First-principles data

formula, symmetry, case, theory, result, lab value
K2GaAlTe4, I-42m, -, r2SCAN+rVV10, total magnetic moment per atom 0.00 μB per atom, -
Ba5Ag2(TeO6)(PO4)2, R-3m, -, HSE, calculated direct band gap 3.50 eV; bandgap calculated with spin–orbit coupling (SOC) 3.45 eV, -
wurtzite BP, P63mc, interstitial H, the study of a defect in HSE06 (with r2SCAN's lattice and size correction), "E_f(H_i⁺, E_F = E_VBM) from HSE06 referenced to H2(g) 2.74 eV", -
Y5Zr2N6F2(0001) slab, R-3m, -, r2SCAN+rVV10, WF 2.70 eV, -
Li7CuGa8Te16(2 1 1) slab, P-4, -, r²SCAN, surface energy per unit area 0.46 J m⁻², -
NaAl2O2N, P63/mmc, -, r²SCAN, average volume per atom 9.0 Å3/atom, -
Mn4ScN5, R-3m, -, r²SCAN, bulk modulus K 198 GPa, -
ScZr2N3(0 1 0) slab, Pnma, -, r²SCAN, WF 1.99 eV, -
Be3PON3, Cmc2_1, -, HSE, calculated direct band gap 7.29 eV, -
Ta5B2C4, P-6m2, -, r²SCAN, G-modulus 218 GPa; E-modulus 537 GPa, -
Sc3Ni5B2, P4/mbm, (310) surface, r²SCAN, surface energy per unit area 2.05 J m⁻², -
CsAgHfTe3, Cmcm, -, r2SCAN+rVV10, G-modulus 19 GPa; E-modulus 46 GPa, -
Cu2S, Cmcm, -, HSE, calculated direct band gap 1.68 eV, "Cu2S (monoclinic low chalcocite, P21/c): smallest direct gap 1.28 eV (nanostructure, film, UV-visible reflectance)"
Ti2InN, P63/mmc, "(0001) surface, slab: large", RPBE, ΔE_CO* (RPBE) -2.39 eV, -
CuScHf2N4, P6_3/mmc, -, r²SCAN, average volume per atom 12.5 Å3/atom, -
ScTi4N5(0 1 0) slab, Immm, -, the study of adsorption in HSE06 (starting from r2SCAN's structures), energy of adsorption of OH from the Heyd–Scuseria–Ernzerhof (HSE06) functional -1.18 eV; HSE06 adsorption energy of Cl -2.03 eV; difference in adsorption energy (Cl minus OH) at the HSE06 level -0.85 eV, -
Bi3ScS6, P2_1/c, -, HSE, calculated direct band gap 2.55 eV; bandgap calculated with spin–orbit coupling (SOC) 1.65 eV, -
BeGa7Al7PbAs16, C2, -, HSE, calculated E_gap 1.32 eV, -
Cu11ZnGa4, Pm-3m, -, r²SCAN, total magnetic moment per atom 0.00 μB per atom, -
VReSi4, P6_422, -, r²SCAN, average volume per atom 12.6 Å3/atom, -
GdZr6MoO16, I422, -, r²SCAN, total magnetic moment per atom 0.00 μB per atom, -
CsVO2Cl2, Pnma, -, r2SCAN+rVV10, density 3.31 g/cm3; decomposition energy ΔE_d (compound minus competing phases) 16 meV/atom; cohesive energy of the solid 4.56 eV per atom, -
MgAl2SiO6, Cmcm, -, r²SCAN, formation energy -3.18 eV per atom, -
Tc3Ni, P63/mmc, -, r²SCAN, bulk modulus K 307 GPa, -